First-principles data

HgCdSeTe (R3m, no. 160), -0.5% uniaxial strain along [0001] / PET-OMAD-S (machine-learned potential) / strain energy E_s: 0.123 meV per atom / axial stress under uniaxial loading (tensile positive): -0.260 GPa
Cd3Se2Te (P3m1), +1% biaxial strain in the (0001) plane / r²SCAN / lowest optical phonon frequency at Γ (imaginary shown as negative): 28.07 cm^-1
NiCo2RuSi8 (Pmmm, no. 47) / optB86b-vdW (remark: doubtful: it includes the strain energy of another functional's geometry) / heat of formation: -0.39 eV/atom
TlInS2 (R-3m) / r²SCAN / m_h* (harmonic average over directions): 0.317 m_0 / T_m: 1006 K
AlGa2InAs4 (P-4m2, no. 115) / r²SCAN / electron effective mass: 0.06 m_0
CdVGeO5 (C2/c) / PBE+U / calculated E_CBM − E_VBM over the mesh k-points only (may exceed the true E_g, taken as 0 if below 0.1 eV): 1.33 eV
HfSn2GeO8 (Cmm2), -3% uniaxial strain along [100] / LDA / m_h* (harmonic average over directions): 1.543 m_0 / strain energy E_s: 11.98 meV per atom / axial stress under uniaxial loading (tensile positive): -11.06 GPa
Zr3HfO8 (C222, no. 21) / GGA-PBEsol / heat of formation: -3.49 eV/atom
TiHfGe2Si2 (F222, no. 22), +1.2% biaxial strain in the (001) plane / r²SCAN / cell volume per atom: 16.2 Å³/atom
Al5P4As (I-4) / r²SCAN (remark: without LO-TO splitting) / top zone-centre optical mode: 435 cm^-1
VCl3 (R-3, no. 148) / HSE (remark: not the ground state) / calculated bandgap: 0.00 eV; vs experiment: VCl3 (R-3): band gap 2.08 eV (film, 1 layer, 4.3 K, scanning tunnelling spectroscopy)
Ga2MnS4, isolated sheet / GGA-PBE / electronic DOS in a window of about ±0.2 eV centered on the Fermi energy: 0.284 states/eV per atom / spin polarisation of the electronic states near the Fermi level: 15.56 % / highest spin magnetic moment among all atomic sites: 3.883 μB